{"formula": "L12 NbCo3(111) surface", "sg": "Pm-3m", "case": "slab thickness = 6.2 Å", "xc": "DFT (PBE)", "theoretical band-gap energy [eV]": 0.00}
{"formula": "hexagonal La2O3(0001) surface", "case": "slab thickness = 18.5 Å", "xc": "DFT (PBE)", "electron affinity (EA) [eV]": 1.56, "experiment": "La2O3 (P-3m1): electron affinity = 1.9 eV"}
{"formula": "cubic Mg3SnSe4", "sg": "Pm-3m", "xc": "WC", "formation enthalpy [eV/atom]": -1.07}
{"formula": "alpha-quartz GeO2(0001) surface", "case": "slab thickness = 9.6 Å", "xc": "rigid-ion Morse (force field)", "surface energy per unit area [J/m2]": 1.22}
{"formula": "orthorhombic WVS4", "sg": "Amm2", "case": "with -3% equibiaxial strain applied parallel to (10-10)", "xc": "PBE+D3(BJ)", "lattice parameter a [Å]": 11.50, "b-axis lattice constant [Å]": 3.053, "lattice constant c [Å]": 5.496}
{"formula": "rock-salt TiN", "sg": "Fm-3m", "xc": "DFT-LDA", "volume [Å^3/atom]": 9.2, "experiment": "volume = 9.51 Å³/atom (diffraction)"}
{"formula": "orthorhombic MgSiP2", "sg": "Pna21", "xc": "DFT (PBEsol)", "remark": "doubtful: it includes the strain energy of another functional's geometry", "formation enthalpy [eV/atom]": -0.41}
{"formula": "orthorhombic IrMoO5", "sg": "Amm2", "case": "neutral Ir monovacancy (V_Ir), biaxial ε_∥ = +1.2%, (001) plane in the ordered lattice's basis, cell size 28 atoms", "xc": "LAK", "D(E) averaged from about 0.4 eV below to about 0.4 eV above E_F [states/eV per atom]": 0.254}
{"formula": "CuGaAl", "case": "(110) thin film, ca. 8 Å thick, outermost aluminum exchanged for silicon", "xc": "DFT (PBE)", "D(E) averaged from about 0.2 eV below to about 0.2 eV above E_F [states/eV per atom]": 0.407}
{"formula": "hexagonal NbMoSe4", "sg": "P-6m2", "case": "neutral Se-on-Nb antisite (Se_Nb), simulation box of 24 atoms", "xc": "PBE+D3(BJ)", "avg. 1NN radial relaxation around the defect (+ outward, − inward) [Å]": 0.113, "largest displacement of a host atom [Å]": 0.145}
{"formula": "rhombohedral ZnGa2S4", "sg": "R-3m", "case": "atomically thin sheet, 2 layers thick", "xc": "HSEsol", "valence band maximum below the vacuum level [eV]": 5.91}
{"formula": "orthorhombic SiSn(010) surface", "sg": "Amm2", "case": "12.7 Å film with H-terminated surfaces", "xc": "DFT-LDA", "remark": "doubtful: it includes the strain energy of another functional's geometry", "surface energy referenced to the bulk and molecular H2 [J/m2]": 0.235}
{"formula": "cubic MgHgIn4S8", "sg": "F-43m", "case": "Zn substituting for Hg (Zn_Hg), sublattice concentration 1/4", "xc": "SevenNet-0+D3(BJ) (machine-learned potential)", "substitution energy E_sub [eV]": -1.16}
{"formula": "cubic AlIn3N4", "sg": "P-43m", "xc": "revTPSS", "theoretical band-gap energy [eV]": 0.30}
{"formula": "Mg3InPt4Zn4", "sg": "Pmm2", "xc": "DFT (PBE)", "remark": "doubtful: it includes the strain energy of another functional's geometry", "enthalpy of mixing ΔH_mix from the Imma end members MgPtZn and InPtZn [meV per atom]": -15.39}
{"formula": "cubic TiAg3", "sg": "Pm-3m", "xc": "PET-OMat-S (machine-learned potential)", "volume [Å^3/atom]": 18.1}